Calculated properties

1. L12 MnZn3 [Pm-3m], neutral vacancy on the manganese sublattice, calculated in a cell of 32 atoms: DFT (PBE) (remark: not the ground state) mean radial displacement of the defect's first coordination shell (positive outward) -0.029 angstrom, maximum atomic displacement in the host lattice 0.029 angstrom
2. Al4AsN3 [P-43m]: hybrid DFT (HSE06) theoretical HOMO-LUMO gap 0.000 eV
3. Ga2YInAl2N6 [Cm]: HSE06@PBE theoretical electronic band gap 2.73 eV
4. ditungsten boride(101) surface [I4/mcm], 3.6 Å slab: DFT (PBE) theoretical electronic band gap 0.00 eV [measured: bulk W2B (I4/mcm): band gap = 0 eV (a metal, no gap)]
5. SiGe [I-4m2], neutral Si-on-Ge antisite (next to 2 Ge and 2 Si), under -0.8% of biaxial strain in the (001) plane, 30-atom cell: DFT (PBEsol) mean radial displacement of the defect's first coordination shell (positive outward) -0.040 angstrom, maximum atomic displacement in the host lattice 0.040 angstrom
6. RuCoGeSi(100) surface [P21], 9.2 Å slab: DFT (PBEsol) E_surf 2.20 J/m^2
7. SrNi2As2(101) surface [I4/mmm], 3.9 Å slab: SevenNet-0 (machine-learned potential) E_surf 0.59 J/m^2
8. Zn2SiGeN4 [P21]: PET-MAD-S 1.6 (machine-learned potential) heat of formation -0.60 eV/atom
9. CsCl-type ScRu(110) surface, 11.3 Å slab: DFT (PBE) WF 4.05 eV
10. Sn3SiGe4 [P-43m], neutral silicon-on-tin antisite, calculated in a cell of 32 atoms: rev-vdW-DF2 DOS near EF (about ±0.4 eV) 0.069 states/eV per atom
11. Sc2AlN3(001) surface [Immm], 4.6 Å slab: DFT-LDA theoretical electronic band gap 0.00 eV
12. α-LiGaO2 [R-3m], (11-20) surface, 8.7 Å film: DFT (PBE) (remark: doubtful: it includes the strain energy of another functional's geometry) E_surf 1.49 J/m^2
13. Y2ScIn2N5 [Immm]: MACE-MPA-0 (machine-learned potential) bulk modulus B0 158 GPa
14. InGaSe3 [R32]: DFT-LDA (remark: doubtful: the average over energy may be far from the value at the Fermi level itself, and can even change the other way) DOS near EF (about ±0.4 eV) 0.279 states/eV per atom
15. LaGdPt2Bi2 [P-4m2]: hybrid DFT (HSE06) net spin moment 1.19 μ_B/atom
16. Ge4SnSiN8 [Pm]: DFT (PBEsol) (remark: doubtful) heat of formation -0.20 eV/atom
17. Zn2SSe(10-10) surface [P63mc], 3.4 Å slab: PBE+D3 (remark: doubtful: it includes the strain energy of another functional's geometry) E_surf 0.45 J/m^2
18. wurtzite aluminum arsenide(10-10) surface, 10.3 Å slab: DFT-LDA theoretical minimum direct band gap 1.603 eV [measured: bulk AlAs (F-43m): smallest direct gap = 3.1 eV (0 K, at zone centre)]
19. Nb6AlSn [Pm-3]: WC (remark: doubtful: it includes the strain energy of another functional's geometry) ΔH_mix relative to Nb3Al (Pm-3n) and Nb3Sn (Pm-3n) 1.863 meV atom⁻¹
20. Li3Zn2SbO6 [C2/m], (010) surface, 13.4 Å film: DFT (PBEsol) electron affinity (EA) 3.09 eV
21. B31 manganese phosphide(100) surface, 5.2 Å slab: DFT (PBE) WF 4.84 eV
22. MoSSe [P-6m2], neutral vacancy on the sulfur sublattice, 24-atom cell, chemical potentials of the pure elements: SevenNet-l3i5+D3(BJ) (machine-learned potential) energy of formation 3.19 eV
23. InGaN2 [Cm], neutral Ga interstitial, 36-atom cell, from the pure elements: revTPSS (remark: doubtful: it includes the strain energy of another functional's geometry) energy of formation 5.29 eV
24. YAuO2 [P63/mmc], neutral O vacancy, under -1.5% of biaxial strain in the (0001) plane, 32-atom cell, from the pure elements: RPBE (remark: doubtful: it includes the strain energy of another functional's geometry) energy of formation 3.08 eV
25. 3R-Nb2CS2, ultrathin sheet, 2 monolayers: r2SCAN+D3(BJ) DOS near EF (about ±0.2 eV) 0.310 states/eV per atom
26. KCaCO3F, (11-20) surface slab, around 8 Å in thickness: hybrid DFT (HSE06) electron affinity (EA) 1.56 eV
27. Sn4GeSeTe4 [R3m]: DFT (PBEsol) (remark: doubtful: the gap is so narrow that the bands may be crossed or inverted) theoretical minimum direct band gap 0.164 eV
28. Li4S3O [P3m1]: DFT (r2SCAN) conduction-band effective mass 0.57 m_e
29. OsPtO4 [Cmmm]: MACE-MPA-0 (machine-learned potential) Hill shear modulus 52.73 GPa, modulus of elasticity (Hill average) 145.0 GPa
30. Ge3Sn3N8 [P-6]: optB86b-vdW (remark: doubtful) hole effective mass mh* harmonically averaged over directions 1.894 m_e
31. Hg5SSe2Te2 [Cm]: WC theoretical HOMO-LUMO gap 0.000 eV
32. Cu3TeS3Cl [Cm], neutral vacancy on the sulfur sublattice (site 2 of 2), (11-20)-oriented, in-plane biaxial strain of +0.5%, supercell size 32 atoms: optB88-vdW theoretical largest eigenvalue gap in the neighborhood of the Fermi level 0.675 eV, theoretical HOMO-LUMO gap 0.675 eV